As incorporated on the P sublattice (3-fold site) in NiMoP (space group No. 189) (1 in 9) was studied in PET-OMAD-S (machine-learned potential), where its energy of substitution equals 1.29 eV.
Experiment gives TaSe2 (2H, P63/mmc) a band gap of 0 eV (a metal, no gap). TaSe2 (space group C2/m) was studied in r2SCAN meta-GGA, where its calculated bandgap equals 0.00 eV.
Within r2SCAN meta-GGA, the (010) surface of Pt3NiSi4 (space group P21/m) (8.8 Å film) is found to have an E_vac − EF of 4.97 eV.
Within DFT-LDA, a neutral Tl vacancy defect in thallium iodide (space group No. 139) (under +1% of biaxial strain in the (001) plane, 32-atom cell, I-rich) (remark: doubtful: it includes the strain energy of another functional's geometry) is found to have a ΔEf of 0.22 eV.
Within DFT (PBE), a (001) film of CaSi (about 8 Å thick, with Ba for the outermost Ca) is found to have an avg. NN distance rNN of 2.751 Å, a thickness excluding van der Waals radii of 7.078 Å and a shortest interatomic distance between a substituted site and the remainder of the film of 3.227 Å.
Within r2SCAN+D3(BJ), Sn3Si2GeO12 (space group No. 3) (remark: doubtful: it includes the strain energy of another functional's geometry) is found to have a ΔEf of -2.05 eV per atom.
Ta incorporated on the Ti sublattice (site 3 of 3) in Ti3VSi4 (space group No. 47) (1 in 12) was studied in r2SCAN meta-GGA (remark: doubtful: it includes the strain energy of another functional's geometry), where its energy of substitution equals 0.66 eV.
Within DFT (PBEsol), Zn substituting for Li in RbLi2H3 (space group P-3m1) (1 in 8) (remark: doubtful: it includes the strain energy of another functional's geometry) is found to have an energy of substitution of 1.89 eV.
a NbTaC2(110) slab (space group No. 123) (6.7 Å film) was studied in r2SCAN+D3(BJ), where its E_vac − EF equals 3.45 eV.
Within HSE06@PBE, a Li4C2PN3(110) slab (space group No. 38) (6.0 Å film) is found to have a calculated minimum direct band gap of 3.752 eV.
A neutral Cu-on-Ni antisite defect in CuNi (space group No. 129) (32-atom cell) was studied in WC, where its maximum local spin moment equals 0.403 μ_B.
Within DFT (PBEsol), a neutral In-on-As antisite defect (next to 3 Ga and 1 In) in GaInAs2 (space group No. 156) (36-atom cell) is found to have an average displacement of first-nearest-neighbor atoms away from the defect site of 0.112 Å and a maximum host-atom displacement of 0.149 Å.
As measured, bulk In2O3 (rhombohedral (corundum-type), from the matched diffraction card and hexagonal indexing, R-3c) has an optical gap of 3.08 eV (powder, UV-visible absorption). a corundum-type indium oxide(0001) slab (space group No. 167) (9.7 Å film) was studied in HSE06@PBE, where its calculated bandgap equals 2.81 eV.
Within MACE-MPA-0+D3(BJ) (machine-learned potential), an alpha-quartz germanium dioxide(0001) slab (space group No. 154) (15.2 Å film) is found to have a surface energy γ of 0.81 J m⁻².
Measurements on SiO2 (amorphous) find an ionisation energy of 9.4 eV. an α-quartz silica(0001) slab (space group No. 154) (5.5 Å film) was studied in revPBE, where its ionisation energy equals 8.12 eV.
Within DFT (PBEsol), a VAl(11-20) slab (space group No. 187) (5.5 Å film) is found to have a calculated bandgap of 0.00 eV.
Al2B3P5 (space group No. 8) was studied in DFT (PBEsol), where its average distance between each P atom and its closest neighbour equals 1.994 Å.
Within HSE06 hybrid DFT, a neutral Sc vacancy (site 1 of 2) in ScInN2 (space group P-3m1) (36-atom cell) (remark: doubtful) is found to have a net magnetic moment of the simulation cell (spin only) of 1 μ_B.
a CdPtY(110) slab (space group No. 107) (7.8 Å film) was studied in DFT (PBEsol), where its E_vac − EF equals 3.89 eV.
Measurements on CuCrO2 (R-3m) find an ordered moment of 2.8 μB (for Cr, give or take 0.2, the largest moment of an elliptical helix, at 5 K, by neutron diffraction, on a single crystal). Within rSCAN, cuprous chromite (space group No. 12) is found to have a maximum local spin moment of 2.804 μ_B.
a CoRhFe2(110) slab (space group No. 225) (8.2 Å film) was studied in DFT (PBEsol), where its surface energy γ equals 2.34 J m⁻².
Within PET-MAD-S 1.6 (machine-learned potential), a GaBP2(11-20) slab (space group No. 156) (7.0 Å film) is found to have a surface energy γ of 0.70 J m⁻².
Pd3Ni (space group C2/c) was studied in vdW-DF-cx, where its magnetization M equals 0.40 μB/atom.
Within HSEsol, a sheet of SnGeF4 (space group P21) (2 layers) is found to have a calculated bandgap of 4.85 eV.
Sn incorporated on the In sublattice in H2InCrO4 (space group No. 6) (1 in 4) was studied in WC (remark: doubtful: it includes the strain energy of another functional's geometry), where its energy of substitution equals 1.38 eV.
Sc incorporated on the Ti sublattice (site 1 of 2) in VTi3O8 (space group No. 65) (1 in 6) was studied in DFT (PBEsol), where its energy of substitution equals -0.47 eV.
InRbTe2 (space group No. 140) was studied in DFT-LDA, where its calculated bandgap equals 1.02 eV.
Ge2BiSbTe5 (space group No. 8) was studied in DFT (PBE), where its volume equals 32.8 Å3/atom.
Within rVV10, β-silicon carbide is found to have a highest zone-center phonon frequency of the computed cell of 796.0 cm-1 and a mixing energy relative to C and Si in the Fd-3m structure of -257.3 meV atom⁻¹.
GeSi13 (space group No. 160) was studied in GFN1-xTB (tight binding), where its incompressibility equals 83 GPa.
Within HSE06@PBE, WSeTe (space group No. 164) is found to have a calculated minimum direct band gap of 1.938 eV.
Within PBEsol+D3, a GaBiO3(11-20) slab (space group No. 161) (8.3 Å film) is found to have a calculated bandgap of 2.26 eV.